Volume: theory against experiment

NbClF8 (Pcca): calculated: r2SCAN+rVV10 14.41 Å³/atom | lab: 15.18 Å³/atom (diffraction)
SbF3 (Ama2): calculated: r²SCAN 16.41 Å³/atom; PBE0 17.82 Å³/atom; GGA-PBE 18.33 Å³/atom; DFT-LDA 14.28 Å³/atom; HSE 17.86 Å³/atom | lab: 16.76 Å³/atom (diffraction)
BaLu2NiO5 (Pnma): calculated: r2SCAN+U 13.1 Å³/atom | lab: 13.13 Å³/atom (diffraction)
ThFe3 (R-3m): calculated: PET-OMat-S (machine-learned potential) 15.77 Å³/atom; GGA-PBEsol 15.05 Å³/atom | lab: 16.27 Å³/atom (diffraction)
NZP-type NaZr2(AsO4)3: calculated: r²SCAN 15.67 Å³/atom | lab: 15.52 Å³/atom (diffraction)
monoclinic Ga2S3: calculated: r2SCANh 21.9 Å³/atom; DFT-LDA 20.45 Å³/atom; PBE0 22.24 Å³/atom; optB88-vdW 22.06 Å³/atom; HSE 22.3 Å³/atom | lab: 21.34 Å³/atom (294 K, diffraction)
Cs6GaSb3 (P21/m): calculated: r²SCAN 45.2 Å³/atom; GGA-PBE 46.97 Å³/atom; HSE 45.84 Å³/atom; r2SCAN+rVV10 43.28 Å³/atom; HSE06+D3 41.07 Å³/atom | lab: 44.01 Å³/atom (diffraction)
AgInW2O8 (P2/c): calculated: HSE 12.77 Å³/atom; GGA-PBEsol 12.44 Å³/atom; MACE-MPA-0 (machine-learned potential) 13.36 Å³/atom; r2SCAN+rVV10 12.42 Å³/atom; r²SCAN 12.6 Å³/atom | lab: 12.95 Å³/atom (diffraction)
C12H9BrN2 (P-1): calculated: r2SCAN+rVV10 10.29 Å³/atom | lab: 11.11 Å³/atom (293 K, diffraction); 10.86 Å³/atom (293 K, diffraction)
In2Te5 (C2/c): calculated: HSE06+D3 32.07 Å³/atom | lab: 35.19 Å³/atom (diffraction)
RbYbS2 (R-3m): calculated: r2SCAN+rVV10 26.29 Å³/atom | lab: 26.11 Å³/atom (293 K, diffraction)
H3BO3 (P32): calculated: r2SCAN+rVV10 8.71 Å³/atom | lab: 9.79 Å³/atom (297 K, diffraction)